First-principles data

RbCa2Cl5 (Immm), at 3 GPa / HSE06+BSE / binding energy E_bind of the lowest momentum-direct exciton 0.907 eV / excitation energy of the lowest-lying bright excitonic state 5.591 eV / n(589 nm) with excitonic effects 1.854
ordered Hg0.4Mg0.6S0.8Se0.2 (#160) / r2SCAN+D4 / electron band mass 0.15 m_0
Ba4SeSH4 (#65) / r²SCAN (remark: doubtful) / harmonic average of the effective mass of holes over crystal directions 2.094 m_0
VGaO2 (R-3m) / rMS-RPBEl (remark: doubtful: the cells may be in different spin or electronic states, so their differences needn't come from the stated change) / cell volume per atom 11 Å³ per atom
RbKNaSb (P63mc) / HSE06 / cell volume per atom 40 Å³ per atom
NaScO2 (#194) / vdW-DF-cx / theoretical E_gap 4.0 eV
NbAlC (#129) / TM / formation energy per atom -0.3 eV per atom
SrCu2SiS4 (#121) / r²SCAN / lattice constant a 6.208 angstrom / cell parameter along the c axis 8.194 angstrom / density 3.902 g/cm^3 / mean NN distance 2.294 angstrom / smallest first-neighbour distance of sulfur 2.126 angstrom / longest S–X distance (X = first-shell neighbor) 2.382 angstrom; vs experiment: SrCu2SiS4 (trigonal): density = 3.825 g/cm³ (from X-ray cell)
lithium gallium oxide (LiGaO2) (#141) / HSE06 / theoretical E_gap 5.2 eV; vs experiment: LiGaO2 (Pna21): optical gap = 5.6 eV (at an unstated temperature, on a sample made by ion exchange)
HfTiMo2 (P4/mmm) / HSE06 / formation energy per atom 0.1 eV per atom
ordered Mg0.5Hg0.5S0.75Se0.25 (#160) / r²SCAN / lowest Γ-point phonon frequency excluding acoustic modes (imaginary reported as negative) 19.98 cm^-1
Hf3Al2B4 (#155), +0.8% uniaxial deformation along [1-100] / HSE06 / theoretical E_gap 0.0 eV
LuAgF4 (P4/mmm) / r²SCAN / theoretical E_gap 2.9 eV
IrAsO4 (#109) / r2SCAN+rVV10 / mean density of states in a window of roughly ±0.4 eV centred on E_F 0.291 states/eV per atom / spin polarization ratio near the Fermi energy -6.38 % / max. atomic spin moment m_s 0.045 μB
ordered MoS0.5SeTe0.5 (#156), lattice parameters set to Hf2SSe2Te values / HSE06 / magnetization M 0.7 μ_B/atom
Zn6TaV3O16 (#8) / PBEsol / harmonic average of the effective mass of holes over crystal directions 1.644 m_0 / polycrystalline shear modulus in the Voigt-Reuss-Hill approximation 44.45 GPa / Hill-averaged Young's modulus 118.9 GPa / highest Gamma-point phonon wavenumber of the calculated cell 872.7 cm^-1 / energy of mixing ΔE_mix (reference states: Zn3V2O8 and Zn3Ta2O8, both in space group Cmce) -0.477 meV per atom / ν_VRH 0.337
AsS2 (#12) / MACE-MPA-0+D3(BJ) (machine-learned potential) / cell volume per atom 22 Å³ per atom
Sn4S5 (#87) / r²SCAN (remark: without LO-TO splitting) / highest-frequency Γ mode without LO–TO splitting 206 cm^-1
In4Ga2P3Bi3 (#25) / PET-MAD-S 1.6 (machine-learned potential) / polycrystalline shear modulus in the Voigt-Reuss-Hill approximation 23.59 GPa / Hill-averaged Young's modulus 61.22 GPa / ν_VRH 0.297 / polycrystalline P-wave velocity 3.635 km s⁻¹ / polycrystalline transverse sound velocity 1.952 km s⁻¹ / Debye temperature from elastic constants 210.1 K
Pd2Si3 (#194) / r²SCAN / mean density of states in a window of roughly ±0.2 eV centred on E_F 0.250 states/eV per atom
SrMg4Sc (#216) / PBEsol (remark: without LO-TO splitting) / highest-frequency Γ mode without LO–TO splitting 323 cm^-1
SrPtBi2 (#65) / PBEsol / Debye temperature from elastic constants 139.0 K; vs experiment: SrPtBi2 (orthorhombic LuNiSn2-type, Pnma): Debye temperature = 173 K (ceramic, calorimetric, low-temperature heat capacity)
BaSbAsO6 (#149) / r²SCAN / lowest Γ-point phonon frequency excluding acoustic modes (imaginary reported as negative) 93.96 cm^-1
MoRu3Si2 (#123) / PBEsol / lowest Γ-point phonon frequency excluding acoustic modes (imaginary reported as negative) 87.52 cm^-1
Co2LiSn (#225), lattice parameters set to Co2FeSn values / LDA / mean density of states in a window of roughly ±0.2 eV centred on E_F 0.798 states/eV per atom / Fermi-surface average of v_F 3.008 10⁵ m/s / max. atomic spin moment m_s 0.000 μB
LaBiRuAlO6 (R3), at 12 GPa / WC / magnetization M 0.1 μ_B/atom
BaPt3 (#166) / PET-OMat-S (machine-learned potential) / elastic stiffness constant C44 2.09 GPa / ν_VRH 0.348
antifluorite magnesium methanide / BLYP / static dielectric constant 18
ZrAuCl6 (#2), under biaxial strain of -2% in the (010) plane / vdW-DF3-opt2 / cell volume per atom 24 Å³ per atom
MgZn4SSe4 (I-4m2) / PET-OMAD-S+D3(BJ) (machine-learned potential) / compression modulus 66 GPa
NaCu3Se2 (#164) / PBEsol / harmonic average of the effective mass of holes over crystal directions 0.517 m_0 / polycrystalline shear modulus in the Voigt-Reuss-Hill approximation 13.68 GPa / Hill-averaged Young's modulus 34.78 GPa / elastic stiffness constant C11 53.19 GPa / elastic stiffness constant C12 22.33 GPa
ordered Ba0.5Sr0.5GeO3 (#225) / SCAN / cell volume per atom 12 Å³ per atom